Calculated properties

orthorhombic cadmium germanium diarsenide (Aem2)
functional: PET-MAD-S 1.6 (machine-learned potential)
cell volume per atom: 25 Å³/atom

tetragonal AgCuIn4 (I422)
functional: PBEsol
cell volume per atom: 20 Å³/atom

FeNi (Pm-3m)
functional: r2SCAN
cell volume per atom: 11 Å³/atom
observed: FeNi (P4/mmm): volume = 11.49 Å³/atom (diffraction)

cubic Co7Ge6Ti4 (Im-3m), P = 8 GPa
functional: PBEsol
cell volume per atom: 12 Å³/atom